## B3 BeS
DFT-PBEsol results
orientation-averaged phonon thermal conductivity at room temperature: 182.2 W/m·K
mean κ<sub>lat</sub> of the monoisotopic crystal at room temperature: 201.8 W/m·K

## alpha-AgGaO<sub>2</sub>
DFT-PBEsol results
orientation-averaged phonon thermal conductivity at room temperature: 23.26 W/m·K
300 K lattice thermal conductivity (LTC) transverse to the c axis: 19.55 W/m·K
c-axis phonon thermal conductivity κ<sub>ph</sub> at room temperature: 30.66 W/m·K
mean κ<sub>lat</sub> of the monoisotopic crystal at room temperature: 23.58 W/m·K

## Ga2 Ge1 N4 Zn1 in I-42m, no. 121, (001) biaxial strain, ε = +4.5%
DFT-r2SCAN results
orientation-averaged phonon thermal conductivity at room temperature: 55.38 W/m·K
300 K lattice thermal conductivity (LTC) transverse to the c axis: 54.57 W/m·K
mean κ<sub>lat</sub> of the monoisotopic crystal at room temperature: 59.28 W/m·K

## InAl3AsP3 in Amm2
PET-MAD-S 1.6 (machine-learned potential) results
orientation-averaged phonon thermal conductivity at room temperature: 29.27 W/m·K
mean κ<sub>lat</sub> of the monoisotopic crystal at room temperature: 29.32 W/m·K

## rock-salt BaTe in Fm-3m, no. 225, pressurized to 1 GPa
DFT-PBEsol results
orientation-averaged phonon thermal conductivity at room temperature: 9.668 W/m·K
mean κ<sub>lat</sub> of the monoisotopic crystal at room temperature: 9.939 W/m·K

## 3R-WS2 in R3m
PET-OMat-S+D3(BJ) (machine-learned potential) results
orientation-averaged phonon thermal conductivity at room temperature: 129.5 W/m·K
300 K lattice thermal conductivity (LTC) transverse to the c axis: 192.8 W/m·K
c-axis phonon thermal conductivity κ<sub>ph</sub> at room temperature: 2.702 W/m·K
mean κ<sub>lat</sub> of the monoisotopic crystal at room temperature: 179.6 W/m·K
measured: WS2 (P63/mmc): thermal conductivity 53 W/(m K) (bilayer), thermal conductivity 124 W/(m K) (in the basal plane, 295 K), thermal conductivity 2.9 W/(m K) (along c, 295 K, frequency-domain thermoreflectance)

## Mg4 O5 Zn1 in I4/m, no. 87, (100) biaxial strain, ε = +1%
DFT-r2SCAN results
orientation-averaged phonon thermal conductivity at room temperature: 17.47 W/m·K
300 K lattice thermal conductivity (LTC) transverse to the c axis: 17.59 W/m·K
c-axis phonon thermal conductivity κ<sub>ph</sub> at room temperature: 17.24 W/m·K
mean κ<sub>lat</sub> of the monoisotopic crystal at room temperature: 17.98 W/m·K

## Be1 Te2 Zn1 in R3m, no. 160, (0001) biaxial strain, ε = +1.5%
DFT-r2SCAN results
orientation-averaged phonon thermal conductivity at room temperature: 20.23 W/m·K
300 K lattice thermal conductivity (LTC) transverse to the c axis: 20.58 W/m·K
c-axis phonon thermal conductivity κ<sub>ph</sub> at room temperature: 19.54 W/m·K
mean κ<sub>lat</sub> of the monoisotopic crystal at room temperature: 21.90 W/m·K